DFT results

At the PBE level, AlNb$_2$C MAX phase [#194] shows an average volume per atom of 14.7 A^3/atom.
According to PBE, BeTi2O4 [Fd-3m] has a volumetric mass density of 4.27 g/cm³, a decomposition energy ΔE$_d$ (compound minus competing phases) of 67 meV per atom, an E$_{coh}$ of 6.60 eV atom⁻¹ and a total density of states (TDOS) at E$_F$ of 0.50 per eV per atom.
At the r²SCAN level, Zr$_2$CaN$_2$ [#166] shows an average volume per atom of 15.7 A^3/atom.
At the r²SCAN level, MgBF$_4$I [#135] shows an average volume per atom of 17.3 A^3/atom.
According to r²SCAN, BeB$_2$O$_3$F$_2$ [#146] has an enthalpy of formation of -2.82 eV atom⁻¹.
When Tl2TeBr6 (P4/mnc) is measured, the optical gap is 2.06 eV (optical). At the HSE06 level, Tl$_2$TeBr$_6$ [#87] shows a calculated direct band gap of 2.95 eV.
At the LDA level, Pb$_3$PF$_{11}$ [#1] shows a magnetic moment of 0.00 μ_B/atom.
At the HSE06 level, LaLiB$_2$O$_5$ [#5] shows a calculated direct band gap of 7.12 eV.
According to r²SCAN, AuCs$_2$SbCl$_6$ [#139] has an enthalpy of formation of -1.39 eV atom⁻¹.
According to r²SCAN, NbOsCoO$_6$ [#102] has a maximum on-site magnetic moment of 2.40 μB and a magnetization of 0.00 T.
According to r²SCAN+rVV10, NaCaFe4P4 [P4/mmm] has an enthalpy of formation of -0.58 eV atom⁻¹.
According to r²SCAN+rVV10, Au$_3$Cs$_2$P$_2$H [#166] has an enthalpy of formation of -0.44 eV atom⁻¹.
At the r²SCAN level, Ba2ZrSnO6 [P4/mmm] shows an enthalpy of formation of -3.04 eV atom⁻¹.
At the r²SCAN level, Ag3CuF6 [P21/c] shows a magnetic moment of 0.00 μ_B/atom.
According to r²SCAN, Ni$_4$MnPr [#216] (remark: 4f levels left out) has a calculated band-gap energy of 0.00 eV.
According to r²SCAN+rVV10, Fe$_2$YO$_4$ [#166] has a volumetric mass density of 5.12 g/cm³, a decomposition energy ΔE$_d$ (compound minus competing phases) of 74 meV per atom, an E$_{coh}$ of 6.05 eV atom⁻¹ and a total density of states (TDOS) at E$_F$ of 0.15 per eV per atom.
According to PBE, MgY$_2$GeO$_6$ [#14] (no spin) has an enthalpy of formation of -2.79 eV atom⁻¹.
According to r²SCAN, PtTi$_2$Sc$_2$B$_5$ [#63] has an average volume per atom of 11.3 A^3/atom.
According to the RPA on the volume (on PBEsol's orbitals), sulvanite Cu3NbSe4 [P-43m] has a RPA equilibrium volume of 22.48 A^3/atom.
According to HSE06, ZnAg$_2$Cs$_2$P$_2$ [#12] has an enthalpy of formation of -0.38 eV atom⁻¹.
According to r²SCAN+rVV10, LaCsS$_2$ [#194] has an average volume per atom of 32.5 A^3/atom.
At the a learned potential, on a structure that the potential relaxed and DFT didn't level, LiRuInSn [F-43m] shows a volume of the MLFF-optimized structure without DFT optimization of 16.64 A^3/atom, a MLIP formation energy (MLIP-relaxed structure, no DFT relaxation) of -0.217 eV atom⁻¹ and a MLIP energy above competing phases (MLIP-relaxed structure, no DFT relaxation) of 67 meV per atom.
At the r²SCAN level, Li9Mn4Ti3O16 [R3] shows an average volume per atom of 8.9 A^3/atom.
In experiments on ThB4 (P4/mbm), the volume is 10.83 Å³/atom (diffraction). According to PBE, ThB$_4$ [#127] has an average volume per atom of 10.8 A^3/atom.
At the r²SCAN level, Be$_7$B$_2$Se$_{10}$ [#5] shows a calculated direct band gap of 2.26 eV.
At the r²SCAN level, VTiN$_2$ [#141] (no spin) shows a volumetric mass density of 5.82 g/cm³, an E$_{coh}$ of 6.28 eV atom⁻¹ and a total density of states (TDOS) at E$_F$ of 0.65 per eV per atom.
At the r²SCAN level, ZnSrSi$_2$N$_4$ [#4] shows a calculated band-gap energy of 2.62 eV.
According to r²SCAN, Gd3PtAl5 [P-62m] has an enthalpy of formation of -0.74 eV atom⁻¹.
At the r²SCAN level, Bi$_2$OCl$_2$F$_2$ [#12] shows a calculated band-gap energy of 3.71 eV.
At the r²SCAN level, Bi$_2$Au$_2$Li$_3$Na [#6] shows a volumetric mass density of 7.80 g/cm³, a decomposition energy ΔE$_d$ (compound minus competing phases) of 25 meV per atom, an E$_{coh}$ of 2.60 eV atom⁻¹ and a total density of states (TDOS) at E$_F$ of 0.03 per eV per atom.
According to r²SCAN, CuSr$_2$H$_6$ [#225] has a volumetric mass density of 3.95 g/cm³, a decomposition energy ΔE$_d$ (compound minus competing phases) of 90 meV per atom, an E$_{coh}$ of 2.75 eV atom⁻¹ and a total density of states (TDOS) at E$_F$ of 0.21 per eV per atom.
At the r²SCAN level, ZnLa [#63] shows a maximum on-site magnetic moment of 0.12 μB, a magnetization of 0.06 T, an absolute spin polarisation at the Fermi level of 3 % and a lowest energy among non-FM spin configurations, referenced to FM of 2 meV per magnetic atom.